Computed values

| Formula | Space group | Case | Theory | Remark | Result | experimental value |
|---|---|---|---|---|---|---|
| ordered In₀.₂Ga₀.₄Al₀.₄Sb | Cm, No. 8 | - | r²SCAN | - | mass per unit volume 5.030 g/cm3; average nearest-neighbor distance 2.678 angstrom; unit-cell edge length a 22.91 angstrom; b 4.409 angstrom; c-axis length 6.230 angstrom; β angle of the conventional unit cell 105.8 deg | - |
| Ca3FeCu2O6 | C2/m | - | LDA | - | net magnetic moment μ 0.28 Bohr magnetons per atom | - |
| LaMn2Ge2N | Cmmm | -1% biaxial strain in the (001) plane | PET-OMat-S (machine-learned potential) | - | highest Gamma-point phonon wavenumber of the calculated cell 457.0 cm-1; strain-induced change in total energy 1.562 meV atom⁻¹; average in-plane stress (σxx + σyy)/2 (tensile > 0) -1.500 GPa | - |
| Ba2SH2 | P-3m1 | at 4.5 GPa | DD-r2SCANH | - | calculated band gap Eg 3.85 eV | - |
| AgAu₃Al | Cm, No. 8 | - | PET-OMAD-S (machine-learned potential) | - | ΔEf -0.21 eV atom⁻¹ | - |
| ordered BaS₀.₅Te₀.₅ | R-3m, No. 166 | - | DD-r2SCANH | - | calculated lowest direct bandgap 3.224 eV | - |
| ordered Mg₀.₅Cd₀.₅PtIn | P-4m2, No. 115 | +1% isotropic strain within the (001) plane | GGA-PBEsol | without LO-TO splitting | highest-frequency Γ mode without LO–TO splitting 247 cm-1 | - |
| Co₂FeAl | Fm-3m, No. 225 | uniaxial [001] strain of -2.4% | HSE | - | net magnetic moment μ 1.26 Bohr magnetons per atom | unstrained Co2FeAl (L2_1 Heusler, partly disordered, Fm-3m): saturation moment per atom = 1.323 μB (SQUID magnetometry) |
| FeCu2Zn4 | I4/mmm | - | PET-OMat-S (machine-learned potential) | without LO-TO splitting | highest-frequency Γ mode without LO–TO splitting 266 cm-1 | - |
| W₃Te₅S | Cm, No. 8 | - | r2SCAN+rVV10 | - | average distance from S to its 3 nearest neighbors 2.404 angstrom; average distance from Te to its 3 nearest neighbors 2.726 angstrom | - |
| SrCdOSe | P6₃mc, No. 186 | - | PBEsol+D3 | - | ΔEf -1.77 eV atom⁻¹ | - |
| Al₆AsSb₅ | P3m1, No. 156 | - | PBEsol+SOC | - | calculated band gap Eg 0.22 eV | - |
| V2NP | P63/mmc | - | TPSS | - | N(E) within ~0.2 eV of EF 0.671 states/eV per atom | - |
| HfSH2 | Pmn21 | - | TPSS | - | calculated lowest direct bandgap 0.507 eV | - |
| BaAl₂AgSi | I4mm, No. 107 | - | LDA (VWN) | - | N(E) within ~0.2 eV of EF 0.316 states/eV per atom | - |
| CaNi₄O₈ | R-3m, No. 166 | uniaxial [0001] strain of -0.5% | GGA-PBEsol | - | calculated band gap Eg 0.00 eV | - |
| cubic pyrochlore calcium pyrotantalate | - | pressure: 5 GPa | GGA-PBEsol | - | atomic volume 12.4 Å³ per atom | Ca2Ta2O7 (Fd-3m) at ambient pressure: volume = 12.67 Å³/atom (diffraction) |
| Sc₃C | R-3c, No. 167 | - | LDA | - | calculated band gap Eg 0.00 eV | - |
| Zr2VMn | R-3m | on the lattice of Zr2VW | optB86b-vdW | - | calculated band gap Eg 0.00 eV | - |
| ordered CdS₀.₄Te₀.₆ | I-4m2, No. 119 | - | LAK | - | ΔEf -0.72 eV atom⁻¹ | - |
| Pt2Mo-type VNi₂ | Immm, No. 71 | - | PET-OMAD-S (machine-learned potential) | - | atomic volume 11.0 Å³ per atom | volume = 11.57 Å³/atom (diffraction) |
| Ga2PAs | Pmn21 | - | r2SCAN+D4+SOC | doubtful: it includes the strain energy of another functional's geometry | ΔEf -0.48 eV atom⁻¹ | - |
| MgZn2Se2Te | P3m1 | - | HSE | - | calculated band gap Eg 1.46 eV | - |
| GdYO₂F₂ | C2/m, No. 12 | - | HSE | - | atomic volume 13.5 Å³ per atom | - |